formula  symmetry  system  theory  remark  result  measured
Zr3InN  Cmcm  C substituting for N, 1 in 6  GGA-PBEsol  -  density of states within about 0.4 eV of the Fermi level 0.615 states/eV per atom  -
(001)-oriented RhAsP surface  No. 14  film thickness 11.0 Å  TASK  -  work function 4.73 eV  -
TiHf2NbTe8  P1  Br substituting for Te (site 8 of 8), 1 in 16  SCAN+rVV10  -  density of states within about 0.4 eV of the Fermi level 0.465 states/eV per atom  -
(10-10)-oriented MnCo surface  No. 164  film thickness 6.3 Å  PBEsol+DMFT  -  largest lasting moment of a d shell in the paramagnet 2.322 μB; largest instantaneous moment of a d shell 2.929 μB  -
ordered Al₀.₇₅Ga₀.₂₅SI  No. 8  -  LAK  -  hole mass (harmonic mean over directions) 0.802 m_e  -
TiCuSn4  P4/mcc  Nb substituting for Ti, 1 in 4  PET-OMAD-S (machine-learned potential)  -  substitution energy 0.31 eV  -
(110)-oriented FeCoPdNi surface  No. 99  film thickness 5.4 Å  vdW-DF-C09  -  work function 4.64 eV  -
Cs2ZrCl4Br2  C2/m  -  r2SCAN meta-GGA  doubtful  hole mass (harmonic mean over directions) 2.925 m_e  -
Zr₃TaSe₈  -  Se-site P (PSe) (site 4 of 4) in a sheet, dopant: P, 6.25%  HSE06 hybrid DFT  -  density of states within about 0.4 eV of the Fermi level 0.204 states/eV per atom  -
YSc₃In₃N₇  No. 8  neutral vacancy on the In sublattice (VIn) (site 1 of 3), 42-atom cell, chemical potentials of the pure elements  optB88-vdW  doubtful: it includes the strain energy of another functional's geometry  formation energy 4.61 eV  -
TiIrSi  No. 62  Ir-site Au (AuIr), 1/8 substitution  r2SCAN+SOC  -  substitution energy 1.61 eV  -
Ca₂AsH  No. 63  neutral vacancy on the H sublattice (VH), 32-atom cell, chemical potentials of the pure elements  r2SCAN+D3(BJ)  -  formation energy 1.40 eV  -
CaTiF₆  No. 12  -  WC  -  computed widest gap near the Fermi level 4.889 eV; computed gap between filled and empty levels 4.889 eV  -
Ta₃V₂C₅  No. 12  C-site Ge (Ge_{C}) (next to 3 Ta and 3 V), 1/15 substitution  r2SCAN meta-GGA  -  density of states within about 0.4 eV of the Fermi level 0.348 states/eV per atom  -
NaNiO2  Pmmn  (010) surface, 9.0 Å film  r2SCAN meta-GGA  -  surface energy 0.25 J/m2  -
(110)-oriented Rh₅Cu surface  No. 12  film thickness 13.6 Å  GGA-PBEsol  -  work function 4.77 eV  -
(11-20)-oriented Ir₂Rh₇ surface  No. 162  film thickness 7.0 Å  r2SCAN meta-GGA  doubtful  density of states within about 0.2 eV of the Fermi level 1.446 states/eV per atom  -
Ca2CuZn4Ge3  C222  As substituting for Ge (4-fold site), 1 in 9  r2SCAN meta-GGA  -  density of states within about 0.4 eV of the Fermi level 0.249 states/eV per atom  -
(010)-oriented Ba₂MgAl₂As₄ surface  No. 12  film thickness 4.0 Å  SCAN+rVV10  doubtful: it includes the strain energy of another functional's geometry  surface energy 0.63 J/m2  -
UIr₂Si₂  No. 129  -  GGA-PBEsol  not the ground state  density of states within about 0.2 eV of the Fermi level 1.549 states/eV per atom; spin polarisation near the Fermi level 69.42 %; largest spin moment on one atom 1.129 μB  ordered moment = 0.1 μB (for U, neutron diffraction)
Ge7Si3  I-4m2  Ga substituting for Ge (site 3 of 4), 1 in 21  r2SCAN+rVV10  doubtful: it includes the strain energy of another functional's geometry  substitution energy 0.29 eV  -
TiVO₄  No. 11  -  HISS  -  computed band gap 4.02 eV  -
(010)-oriented WSi₂C₃ surface  No. 44  film thickness 9.6 Å  GGA-PBEsol  -  density of states within about 0.2 eV of the Fermi level 0.277 states/eV per atom  -
NiB  No. 63  -  vdW-DF  -  density of states within about 0.4 eV of the Fermi level 0.321 states/eV per atom  -